Computed values

crystal, space group, system, observed, theory, remark, cell volume per atom [Å^3/atom]
HfN3TiZr, "Imm2, orthorhombic", (001) plane strained biaxially by +1.6%, -, PBE, -, 11.5
Ge9Si3Sn4, "Cm, monoclinic", (100) plane strained biaxially by -1%, -, TPSS, -, 25.3
Ca3O4Pb, "C2/m, monoclinic", -, -, MACE-MPA-0 (machine-learned potential), -, 15.3
O3PbTi, "Amm2, orthorhombic", -, "O3PbTi (P4mm): volume 12.62 Å³/atom (298 K, diffraction)", PET-OMat-S (machine-learned potential), -, 13.0
GaN3ScY, "Cm, monoclinic", (001) plane strained biaxially by -3%, -, PBEsol, -, 11.3
AlAs4Ga4P, "Cm, monoclinic", (001) plane strained biaxially by +2.25%, -, GFN1-xTB (tight binding), -, 23.8
NbO2, I41/amd, -1% biaxial strain in the (110) plane, unstrained NbO2 (I41/a): volume 11.72 Å³/atom (diffraction), PET-OMAD-S (machine-learned potential), -, 11.6
FeLiO4P, "R-3, rhombohedral", (0001) plane strained biaxially by +3%, "unstrained FeLiO4P (Pnma): volume 10.40 Å³/atom (293 K, diffraction)", PBE, not the ground state, 12.3
Lu2NbSc, "Pmm2, orthorhombic", -, -, LDA, -, 22.4
HfSi2, "Fm-3m, cubic", -, HfSi2 (Cmcm): volume 16.23 Å³/atom (diffraction), PBEsol, -, 19.7
As3N5, Imm2, -1.2% biaxial strain in the (100) plane, -, r²SCAN+rVV10, -, 10.9
Bi4S3Te3, R3m, +4.5% biaxial strain in the (001) plane, -, PBE+D3(BJ), -, 30.2
BaO6SrTi2, "Amm2, orthorhombic", -, -, SevenNet-l3i5+D3(BJ) (machine-learned potential), -, 12.6
Al5As6Ga, "Cm, monoclinic", under uniaxial strain of -1% in the [100] direction, -, GFN1-xTB (tight binding), -, 22.0
AlC3Ti2W2, "P3m1, trigonal", under uniaxial strain of -2% in the [0001] direction, -, r²SCAN, -, 11.8
CuIn3Ni2, "Cmmm, orthorhombic", -, -, r²SCAN, -, 17.4
Pb5SSe4, "Immm, orthorhombic", under uniaxial strain of +1.2% in the [001] direction, -, PET-OMat-S (machine-learned potential), -, 29.6
Ga3AlN4, Cm, -, -, PBE, -, 11.5
Nb2Ru8TaTi, "R3m, rhombohedral", -, -, PET-OMat-S (machine-learned potential), -, 15.6
TlInNP, R3m, at 3 GPa, -, r²SCAN+D3(BJ), -, 20.2
α-BeI2, Ibam, +1.6% uniaxial strain along [001], unstrained BeI2 (Ibam): volume 34.29 Å³/atom (diffraction), PBE+D3(BJ), -, 33.7
Mo, "Fm-3m, cubic", -, Mo (Im-3m): volume 15.59 Å³/atom (diffraction), PBEsol, -, 15.6
NiSi2Ti, "P4/mmm, tetragonal", (001) plane strained biaxially by +3%, -, PBE, -, 13.3
CdS5Zn4, "P3m1, trigonal", (0001) plane strained biaxially by -1%, -, r²SCAN, -, 20.4